Calculated properties

Crystal & Symmetry & Case & expt. & Method & V/N [Å³ per atom] \\
\hline
As$_4$CdGe$_2$Mg & I-4, no. 82 & - & - & HSE06 hybrid DFT & 25.0 \\
MgSSe$_4$Zn$_4$ & I-4m2, no. 119 & - & - & PET-OMAD-S+D3(BJ) (machine-learned potential) & 21.7 \\
As$_3$Ga$_2$In$_2$Sb & P3m1, no. 156 & - & - & PET-OMat-S (machine-learned potential) & 28.3 \\
CuNi$_4$Pd$_3$ & R-3m, no. 166 & - & - & GGA-PBEsol & 12.3 \\
LaAuO3 & R-3c & - & LaAuO3 (Pbcm): volume 15.02 Å³/atom (diffraction) & HSE06 hybrid DFT & 13.8 \\
Al$_4$CuNiRh$_6$ & I4/mmm, no. 139 & - & - & HSE06 hybrid DFT & 13.0 \\
AgCuMg$_4$ & I422, no. 97 & - & - & r2SCAN meta-GGA & 19.1 \\
β-tin & - & -1.2% biaxial strain in the (100) plane & unstrained Sn (I41/amd): volume 27.06 Å³/atom (298 K, diffraction) & PET-OMat-S (machine-learned potential) & 28.1 \\